Compound  Symmetry  Case  Method  Remark  Result  measured
Hf4PbSiAs6  I-42m  -  LDA  -  DOS near EF (about ±0.4 eV) 0.376 states/eV per atom  -
Cd3SnSe4  Pm-3m  -  HSE06  -  DOS near EF (about ±0.4 eV) 0.113 states/eV per atom  -
Mg3Pd6Ag2Au  C2/m  biaxial ε∥ = +1.6%, (001) plane  MVS  -  DOS near EF (about ±0.4 eV) 0.299 states/eV per atom  -
Cu2AuAsSe4  I-42m  -  r2SCAN+D4  -  DOS near EF (about ±0.4 eV) 0.303 states/eV per atom  -
PtMn  P4/mmm  +1.5% biaxial strain in the (110) plane  r²SCAN  -  DOS near EF (about ±0.4 eV) 0.348 states/eV per atom; maximum phonon frequency at Γ (simulation cell) 220.2 cm-1; maximum local spin moment 4.129 μ_B; total energy per atom referenced to zero strain 5.152 meV atom⁻¹; average in-plane stress (tensile positive) 3.575 GPa  unstrained PtMn (P4/mmm): ordered moment = 4.3 μB (powder, for Mn, 295 K, neutron diffraction)
W5RuN6  P-6m2  -  PBEsol  -  DOS near EF (about ±0.4 eV) 0.543 states/eV per atom  -
AgCuGa4  P4/mmm  -  r²SCAN  -  DOS near EF (about ±0.4 eV) 0.277 states/eV per atom  -
Ti2ZrVGe2  P-4m2  -  LDA  -  DOS near EF (about ±0.4 eV) 0.833 states/eV per atom  -
CdPtIn  F-43m  -  PBEsol  -  DOS near EF (about ±0.4 eV) 0.415 states/eV per atom; maximum phonon frequency at Γ (simulation cell) 162.4 cm-1  -
AgAl  Pmmn  -  PBEsol  -  DOS near EF (about ±0.4 eV) 0.254 states/eV per atom; VRH shear modulus G 41.85 GPa; VRH-averaged elastic modulus E 111.0 GPa; νH 0.326; longitudinal sound speed in the polycrystalline material 4.829 km s⁻¹; transverse elastic wave velocity in the polycrystal 2.452 km s⁻¹  -
Hg6S5Se  C2/m  -  HSE06  -  DOS near EF (about ±0.4 eV) 0.323 states/eV per atom  -
IrPt3Si8  Pm-3m  -  MS-B86bl  -  DOS near EF (about ±0.4 eV) 0.153 states/eV per atom  -
SrLa2CSn  P4/mmm  -  BEEF-vdW  -  DOS near EF (about ±0.4 eV) 0.391 states/eV per atom  -
MnCoPtAu  Pmmm  -  OFR2  not the ground state  DOS near EF (about ±0.4 eV) 0.662 states/eV per atom; maximum local spin moment 3.980 μ_B  -
Sc6SiGe2Se3  C2/m  -  HSEsol  -  DOS near EF (about ±0.4 eV) 0.162 states/eV per atom; mixing energy relative to Sc2GeSe and Sc2SiSe in the R-3m structure 0.066 meV atom⁻¹  -
Y6P3TeS2  C2/m  -  HSE06  -  DOS near EF (about ±0.4 eV) 0.287 states/eV per atom  -
Mg2B3  C2/m  -  HSE06  doubtful: it relaxed to a cell whose proportions differ from the given one's by over 8%  DOS near EF (about ±0.4 eV) 0.261 states/eV per atom; maximum phonon frequency at Γ (simulation cell) 1364 cm-1  -
FeSn2  I4/mcm  -  BLYP  not the ground state  DOS near EF (about ±0.4 eV) 0.643 states/eV per atom; spin polarization near the Fermi level -25.53 %; maximum local spin moment 1.773 μ_B  ordered moment = 1.6 μB (tetragonal, for Fe, neutron diffraction)
Rb2KPdCl2F4  I4/m  -  PBEsol  -  DOS near EF (about ±0.4 eV) 0.279 states/eV per atom; maximum phonon frequency at Γ (simulation cell) 494.0 cm-1  -
φ-AgIn2  I4/mcm  -  r²SCAN  -  DOS near EF (about ±0.4 eV) 0.379 states/eV per atom  -
Ti2TaMoNb2C6  C2  -1.5% biaxial strain in the (001) plane, other dimensions held  HSE06  -  DOS near EF (about ±0.4 eV) 0.246 states/eV per atom; total energy per atom referenced to zero strain 11.99 meV atom⁻¹; average in-plane stress (tensile positive) -12.63 GPa  -
ScRu6P4  P-6m2  -  r²SCAN  -  DOS near EF (about ±0.4 eV) 0.430 states/eV per atom  -
Nb8AsP7  Cmm2  external pressure of 12 GPa  rev-vdW-DF2  -  DOS near EF (about ±0.4 eV) 0.241 states/eV per atom  -
NbRhCo4  F-43m  -  r²SCAN  -  DOS near EF (about ±0.4 eV) 0.996 states/eV per atom; spin polarization near the Fermi level -59.54 %; maximum phonon frequency at Γ (simulation cell) 347.5 cm-1; maximum local spin moment 1.908 μ_B  -